First-principles data

Calculations on Ag₂VI₃O₁₁ in Pbca with r²SCAN+rVV10 yield a formation energy from the elements of -0.79 eV/atom. Calculations on pyrite-type zinc disulfide with OFR2 yield a cell volume per atom of 17.2 Å^3/atom. With DFT-LDA, we obtain for cadmium telluromolybdate (CdMoTeO₆) in P4̄2₁m a formation energy from the elements of -1.76 eV/atom. Calculations on dinickel boride (Ni₂B) in I4/mcm with vdW-DF3-opt2 yield a formation energy from the elements of -0.29 eV/atom. Experimentally, it has a formation enthalpy of -63.8 kJ/mol (tetragonal, 298 K). With DFT (PBE), we obtain for Sr-122 (SrFe₂As₂) in I4/mmm a Fe spin moment of 1.86 μB. When it is measured, the ordered moment is 0.94 μB (for Fe). With BEEF-vdW, we obtain for YNiGe₃ in Cmmm a lattice parameter along the a axis of 4.136 Å, a cell parameter along the b axis of 21.817 Å and a lattice constant c of 4.116 Å. Experimentally, YNiGe3 (Cmmm) has a = 4.06, b = 21.529, c = 4.063 Å (SmNiGe3-type orthorhombic, powder XRD, on the paper's own axes). With optB86b-vdW, we obtain for Heusler Co₂TiSi a formation energy from the elements of -0.67 eV/atom. Experimentally, it has a formation enthalpy of -245 kJ/mol (give or take 0.018, at 298 K, by direct synthesis calorimetry). With revTPSS, we obtain for rock-salt potassium bromide (remark: without LO-TO splitting) a top zone-centre optical mode of 103 1/cm. In the lab, KBr (Fm-3m) shows a highest zone-centre phonon of 115 cm⁻¹ (film, far-infrared transmission).